Computed values

## Sr₂Ru₂BP₂ [No. 12]
DFT-r2SCAN results
colour parameter L*: 67
redness (a*): 2
color parameter b*: -4
chroma in the CIE L*a*b* colour space: 4

## Fr₂Rb₂OAt₂ [No. 139]
r2SCAN+rVV10 shifted to the HSE06 gap results
theoretical blueshift of the absorption onset from the bandgap: 0.19 eV
absorption threshold for vertical transitions at α = 10 μm⁻¹: 4.33 eV
direct-transition absorption coefficient α(589 nm): 1.3 per μm
ideal solar cell efficiency η (thickness L = 0.5 μm, direct absorption): 18.2 %

## Mg2CuAl [P4mm]
DFT-r2SCAN results
imaginary part of the dielectric constant due to interband transitions at 0.5 eV: 61
imaginary part of the dielectric constant due to interband transitions at 0.75 eV: 56
imaginary part of the dielectric constant due to interband transitions at 1 eV: 54
imaginary part of the dielectric constant due to interband transitions at 1.25 eV: 48
imaginary part of the dielectric constant due to interband transitions at 1.5 eV: 31
imaginary part of the dielectric constant due to interband transitions at 2 eV: 19

## Ba₅Gd₈Zn₄O₂₁ [No. 87]
DFT-r2SCAN results
atomic volume: 14.7 Å3/atom
expt.: volume 14.70 Å³/atom (diffraction)